C2H9P2O6N (space group P-1)
functional: derived from diffusion Monte Carlo on cohesion (with LDA's fixed nodes) and from the RPA on formation and cohesion (on r²SCAN's orbitals)
shortfall of the RPA's cohesive energy: 0.23 eV per atom

V$_9$Fe$_3$Ga$_4$ (space group Pm)
functional: r2SCAN meta-GGA
remark: the magnetic order is undecided
net moment: 0.1 μB/atom

Ti$_5$AlSb$_2$ (space group I4/mcm), (321) facet
functional: r2SCAN meta-GGA
surface energy: 1.7 J/m2

NiRh$_3$Zn$_4$ (space group P4/mmm), (001) facet, nonmagnetic calculation
functional: r2SCAN meta-GGA
surface energy: 2.0 J/m2

K$_2$Na$_2$Gd$_4$Nb$_2$O$_{13}$ (space group C2/c)
functional: HSE06 hybrid DFT
calculated least direct gap: 5.49 eV

ScNi$_4$Au (space group F$\bar{4}$3m)
functional: r2SCAN meta-GGA
remark: the magnetic order is undecided
largest atomic moment: 0.38 μB
magnetisation: 0.19 T
size of the spin polarisation at Fermi level: 61 %
lead of parallel spins over the best other order: 2 meV per magnetic atom

Ba4In6O13 (space group Iba2), (100) surface
functional: r2SCAN meta-GGA
ionization energy: 5.5 eV

HfZr$_2$Se$_6$ (space group P$\bar{3}$m1)
functional: r2SCAN meta-GGA
shear modulus: 18 GPa
Young's modulus: 44 GPa

V$_5$GaC$_2$ (space group Amm2), nonmagnetic calculation
functional: r2SCAN meta-GGA
energy of formation: -0.5 eV/atom

27R-SiC
functional: r²SCAN+rVV10
volume: 10 Å³/atom
observed: volume 10.34 Å³/atom (27-layer polytype, diffraction)

Sc$_4$Ir$_3$ (space group R$\bar{3}$), (10$\bar{1}$1) facet
functional: r2SCAN meta-GGA
surface energy: 1.6 J/m2

C14 ZrFe$_2$
functional: r2SCAN meta-GGA
energy of formation: -0.2 eV/atom
observed: ZrFe2 (Fd-3m): formation enthalpy -75 kJ/mol (give or take 0.021, at 298 K, from a review of thermodynamic studies)

V$_4$Si$_2$C (space group Pbam)
functional: r2SCAN meta-GGA
net moment: 0.0 μB/atom

ordered Sr$_{0.75}$Ca$_{0.25}$S (space group Cmmm)
functional: r2SCAN meta-GGA
volume: 26 Å³/atom

PbSe$_3$ (space group P2$_1$/m)
functional: r²SCAN+rVV10
density: 6.25 g/cm³
energy above competing phases: 93 meV/atom
cohesive energy: 3.04 eV/atom

Sb2AsS2 (space group C2/m)
functional: r²SCAN+rVV10
net moment: 0.0 μB/atom